At the r²SCAN+rVV10 level, orthorhombic SnSrF4 (space group Pcca) shows a magnetic moment of 0.0 μB per atom.
According to r²SCAN, Cs4Ta7Se14 (space group P-6) has an E_surf for the lowest-energy termination of the most easily formed face of 0.19 J/m² and a work function ϕ of the energetically favoured termination of the easiest-to-form crystal face of 2.17 eV.
At the r²SCAN level, rhombohedral MoVTiN3 (space group R3) shows a modulus of rigidity of 258 GPa and a Young's modulus of elasticity of 619 GPa.
At the r²SCAN level, monoclinic TiBaN2 (space group P2_1/c) shows a modulus of rigidity of 26 GPa and a Young's modulus of elasticity of 69 GPa.
According to r²SCAN, tetragonal MgRbAs (space group P4/nmm) has a mean atomic volume of 29 Å³ per atom.
At the r²SCAN level, monoclinic ZrCe2O6 (space group C2/c) shows a formation energy of -3.7 eV/atom.
According to HSE06, Rb2YHfO3N (space group Cmce) has a calculated band gap E_g of 3.6 eV.
At the r²SCAN level, rhombohedral HfPbO3 (space group R3c) shows a mean atomic volume of 14 Å³ per atom. Experimentally, HfPbO3 (Pbam) has a volume of 14.12 Å³/atom (diffraction).
At the r²SCAN level, the monoclinic TaBr3Cl(100) surface (space group C2/m) shows a surface formation energy of 0.0 J/m².
According to r²SCAN, the orthorhombic Cu3Ir(014) surface (space group Pmmn) (slab: large) has an energy of adsorption of H2O (r²SCAN meta-GGA) of -0.50 eV, an energy of adsorption of NH3 (r²SCAN meta-GGA) of -1.06 eV and a r²SCAN relative adsorption energy ΔΔE_ads(H2O − NH3) of 0.56 eV.
At the r²SCAN level, a dilute O solute in Zr15N16 (space group P-6m2) shows a ΔH_sol(O on N site) of -3.15 eV, an enthalpy of solution of O substituting for N at the solubility limit of 1.06 eV and a relaxation volume of O on the N site of 0.0 Å^3.
According to r²SCAN, the monoclinic Zn3Pt(11-1) surface (space group Cm) has a surface formation energy of 1.3 J/m².
According to r²SCAN, the monoclinic Pt7OsRu8VSc15(001) surface (space group Cm) has a surface formation energy of 1.9 J/m².
At the r²SCAN level, hexagonal SnZrNi2 (space group P6_3/mmc) shows a formation energy of -0.5 eV/atom.
According to r²SCAN, the (210) surface of B20 PtAl (space group P213) has an electron work function of 4.9 eV.
At the r²SCAN level, a neutral Ta vacancy in Ta49Ni11Si12 (space group P422) (Ta-rich) shows an E_form of 0.7 eV.
According to r²SCAN, the rhombohedral ScB3C3(10-17) surface (space group R-3c) has a surface formation energy of 1.8 J/m².
At the r²SCAN level, a neutral O vacancy in LaCu3V4O12 (space group Im-3) (O-rich) shows an E_form of 3.8 eV.
At the G0W0@r²SCAN level, orthorhombic AcLuSe3 (space group Pnma) (start: r²SCAN) shows a minimum direct gap from r²SCAN-based G₀W₀ of 3.57 eV and a G₀W₀/r²SCAN gap difference E_g(direct) − E_g(fundamental) of 0.00 eV.
According to r²SCAN, the (20-21) surface of Ca2PtSi3 (space group P6/mmm) has a surface formation energy of 1.1 J/m².
At the r²SCANh level, triclinic Ga2Be6Cd27S35 (space group P1) shows a formation energy of -0.9 eV/atom.
According to r²SCAN, the (010) surface of Ag2HgGeTe3Se (space group Cm) (remark: on (010), C next to Ag, H to Ag and Te) has a ΔE‡_diss(CH4*, r²SCAN) of 2.13 eV, a dissociative adsorption barrier of gas-phase CH4 (r2SCAN) of 2.01 eV and a DFT-r2SCAN transition-state energy for bond cleavage in CH4 of 2.01 eV.
According to r²SCAN, the hexagonal YSi3(0001) surface (space group P-6m2) has an electron work function of 4.6 eV.
At the r²SCAN level, the (20-1) surface of CuNbO3 (space group C2/m) shows a surface formation energy of 0.4 J/m².
At the r²SCAN level, orthorhombic ordered Cd0.5Zn0.5Se0.5S0.5 (space group Pna2_1) shows a magnetic moment of 0.0 μB per atom.
According to r²SCAN+rVV10, rhombohedral La2Sr2O5 (space group R-3m) has a B_0 of 102 GPa.
At the HSE06 level, ilmenite-type TaLiO3 shows a calculated band gap E_g of 6.1 eV. In experiments on TaLiO3 (R3c), the band gap is 4.64 eV (optical absorption edge).
At the r²SCAN level, tetragonal Sn2W2VTa4 (space group I4/mmm) shows a volumetric mass density of 14.12 g cm⁻³, a formation energy ΔE_cp relative to the most competing phases of 220 meV per atom, an E_coh of 6.44 eV/atom and a Fermi-level density of states of 0.69 per eV per atom.
According to r²SCAN, Ti3WAl2Si6 (space group Cm) has a magnetic moment of 0.0 μB per atom.
According to r²SCAN, tetragonal ordered BaW0.5Mo0.5O4 (space group I-4) has a volumetric mass density of 5.62 g cm⁻³, a formation energy ΔE_cp relative to the most competing phases of 0 meV per atom and an E_coh of 6.18 eV/atom.
At the r²SCAN level, the cubic NiTb4Li(110) surface (space group F-43m) (no spin) shows a surface formation energy of 1.1 J/m².
According to r²SCAN, cubic BiPm3O6 (space group Ia-3) has a volumetric mass density of 7.30 g cm⁻³ and a formation energy ΔE_cp relative to the most competing phases of 40 meV per atom.